Simulation summary

When GeSiC₂ (R3m, no. 160) is calculated with PBE0@PBE, the theoretical band gap is 1.65 eV.
When zinc-blende GaAs (F-43m) (-1.2% uniaxial strain along [110]) is calculated with HSE06@PBE, the theoretical band gap is 1.23 eV. Experimentally, unstrained GaAs (ZnS type, F-43m) has a band gap of 1.35 eV (298 K).
When SrMg2N2 (P-3m1) is calculated with r2SCAN, the theoretical band gap is 2.42 eV.
When osmium diphosphide (Immm, no. 71) is calculated with PBEsol, the theoretical band gap is 0.00 eV. In experiments on OsP2 (Pnnm), the optical gap is 1.2 eV (at 300 K, by optical reflectance, on a polycrystal).
We ran LDA on Sc₂GaN₃ (P-3m1, no. 164) and found that its theoretical band gap is 0.68 eV.
When MgHgS2 (P-4m2) (-3% uniaxial strain along [001], other dimensions held) is calculated with GW (G0W0@PBE), the theoretical band gap is 2.07 eV.
We ran r2SCAN on rock-salt sodium bromide and found that its theoretical band gap is 5.03 eV. As measured, it has a band gap of 7.4 eV.
When NiAs-type SnCu (-1% uniaxial strain along [0001]) is calculated with PW91, the theoretical band gap is 0.00 eV.
We ran HSE06 on rhombohedral aluminum carbide (at 8 GPa) and found that its theoretical band gap is 2.18 eV. In experiments on Al4C3 (R-3m) at ambient pressure, the band gap is 2.3 eV (single crystal, optical absorption).
We ran HSE06@PBE on zinc-blende cadmium sulfide (F-43m, no. 216) (-3.6% biaxial strain in the (001) plane) and found that its theoretical band gap is 1.97 eV. Measurements on unstrained CdS (sphalerite, F-43m) find a band gap of 2.42 eV (298 K).
We ran HSE06@PBE on wurtzite gallium nitride (-2.25% biaxial strain in the (0001) plane, other dimensions held) and found that its theoretical band gap is 3.47 eV. As measured, unstrained GaN (hexagonal, P63mc) has a band gap of 3.4 eV.
We ran r2SCAN on cubic mercuric fluoride (remark: doubtful) and found that its theoretical band gap is 1.44 eV.
We ran PBE0@PBE on MgZnO2 (P-4m2) (-1% biaxial strain in the (100) plane) and found that its theoretical band gap is 4.49 eV. As measured, Mg0.5Zn0.5O (alloy) has a band gap of 4.5 eV (film).
We ran WC on fcc silver (at 9 GPa) and found that its theoretical band gap is 0.00 eV. Experimentally, Ag (Fm-3m) at ambient pressure has a band gap of 0 eV (a metal, no gap).
When rock-salt barium sulfide is calculated with PBE0, the theoretical band gap is 3.96 eV. Measurements on BaS (Fm-3m) find a band gap of 3.8 eV (rock salt, indirect).
When zinc oxide (F-43m, no. 216) (+2% uniaxial strain along [001]) is calculated with PBE0@PBE, the theoretical band gap is 3.15 eV. Experimentally, unstrained ZnO (zinc blende, F-43m) has a band gap of 3.27 eV.
We ran GW (G0W0@PBE) on zinc-blende AlAs (F-43m) (-1.5% biaxial strain in the (001) plane) and found that its theoretical band gap is 1.89 eV. Experiment gives unstrained AlAs (F-43m) a band gap of 2.2 eV (298 K).
We ran r2SCAN on Pb₂ZnSe₂Te (I4/mmm, no. 139) (on the lattice of Pb2SnSe2Te) and found that its theoretical band gap is 0.00 eV.
When antifluorite potassium selenide (Fm-3m, no. 225) is calculated with GW (G0W0@PBE), the theoretical band gap is 3.82 eV.
We ran r2SCAN on Al₂AsSb (P-4m2, no. 115) and found that its theoretical band gap is 1.10 eV.
We ran LDA on cubic gallium phosphide and found that its theoretical band gap is 1.43 eV. In the lab, it shows a band gap of 2.24 eV (p-type).
When cubic Ca₃PCl₃ (+3% biaxial strain in the (001) plane, other dimensions held) is calculated with HSE06@PBE, the theoretical band gap is 2.97 eV.
We ran LDA on 2H-SnS2 (P-3m1) (-1.5% biaxial strain in the (0001) plane) and found that its theoretical band gap is 1.05 eV. Measurements on unstrained SnS2 (P-3m1) find a band gap of 2.29 eV (300 K, piezoreflectance).
We ran HSE06@PBE on antifluorite Na2Se (Fm-3m) (at 3 GPa) and found that its theoretical band gap is 3.28 eV.